DFT results

Crystal  Space group  Case  Theory  Result  measured
hafnium nitride bromide (HfNBr)  Pmmn, No. 59  -  TASK  calculated band-gap energy 2.97 eV  -
half-Heusler YbAuBi  -  -  r2SCAN+rVV10  cell volume per atom 26.5 A^3/atom  volume = 26.74 Å³/atom (diffraction)
Tl2TiTeO6  R3, No. 146  -  r2SCAN+rVV10  crystallographic density Dx 6.80 g/cm3; formation energy ΔEcp relative to the most competing phases -18 meV atom⁻¹; cohesive energy 4.67 eV atom⁻¹  -
HfO2: polar orthorhombic HfO2 with 2 O, 1 Zr and 2 H added, and 1 Hf removed, in charge state +2, structure f0a382  -  -  Ours   (PBEsol)  energy relative to the initial configuration -0.34 eV  -
Rh(111) surface under +2% strain at 135 °C and 100 Pa  -  -  RPBE  energy change of the most favourable swap with the second atomic layer 0.00 eV; activation energy for O + H 1.25 eV; OH + H activation energy (Ea) 0.86 eV  -
aluminium tungstate (Al2W3O12)  Pbcn, No. 60  -  r2SCAN  crystallographic density Dx 5.06 g/cm3; formation energy ΔEcp relative to the most competing phases 12 meV atom⁻¹; cohesive energy 6.43 eV atom⁻¹  density = 5.08 g/cm³
LiTlSO4  P6_3, No. 173  -  r2SCAN  optical dielectric constant calculated with r2SCAN 2.87  -
PdPb2  I4/mcm, No. 140  (332)-oriented surface  r2SCAN+rVV10  surface formation energy 0.75 J/m^2  -
TaW6Mo2As  P4/nmm  -  r2SCAN  formation energy per atom -0.07 eV atom⁻¹  -
La3Fe2Si2Se  I4/mmm, No. 139  -  r2SCAN  crystallographic density Dx 5.85 g/cm3; formation energy ΔEcp relative to the most competing phases 115 meV atom⁻¹; cohesive energy 5.00 eV atom⁻¹; D(EF) 0.80 per eV per atom  -
Pt3P2  Ibam, No. 72  (141)-oriented surface  r2SCAN  work function φ 5.20 eV  -
as-grown Ge:Ga (Ga concentration 10^19.7 cm⁻³, growth at 800 °C)  -  -  VASP (PBEsol with hybrid band edges)  decimal logarithm of the hole number density per cubic centimetre 19.70; acceptor ionization energy EA 0.00817 eV  -
LiGaSnO4  P4_122, No. 91  -  r2SCAN+rVV10, averaged at 300 K  avg. mh* 4.82 m_e  -
Ac2TeS2  P-3m1, No. 164  -  mBJ  calculated TB-mBJ direct–fundamental bandgap difference ΔEg 0.34 eV  -
arsenious oxide (As2O3)  I-43d, No. 220  -  r2SCAN  magnetic moment per atom 0.00 μB per atom  -
WC gate on 1.4 nm HfO2 with a 0.4 nm SiO2 interfacial layer and 3 N in the oxygen plane  -  -  Ours   (r2SCAN)  Vth 0.0413 V; channel carrier density ns 15.4 10¹²/cm²; metal gate EWF 4.23 eV  -
Cs2Cd2O3  C2/m, No. 12  -  r2SCAN+rVV10  formation energy ΔEcp relative to the most competing phases 6 meV atom⁻¹  -
thorium(IV) tungstate (ThW2O8)  P-3m1, No. 164  -  rev-vdW-DF2  crystallographic density Dx 6.73 g/cm3; formation energy ΔEcp relative to the most competing phases 75 meV atom⁻¹  -
ZrRhZn  Cmcm  -  r2SCAN+rVV10  magnetic moment per atom 0.00 μB per atom  -
TlSn2As2  R-3m, No. 166  (01-15)-oriented surface  r2SCAN+rVV10  surface formation energy 0.53 J/m^2  -
Mg2Pt  Pnma  (100) surface  r2SCAN  work function φ 3.44 eV  -
Pt2B  Pnnm, No. 58  -  r2SCAN  magnetic moment per atom 0.00 μB per atom  -
Sr3GdAl8  R3m, No. 160  H_i defect  r2SCAN  binding energy of a single interstitial H atom -0.02 eV; relaxation volume of one H interstitial 3.2 Å3; net cell magnetic moment change ΔM for one added H atom 0.02 μ_B  -
PdBe2  I4/mmm, No. 139  -  r2SCAN  formation energy per atom -0.05 eV atom⁻¹  -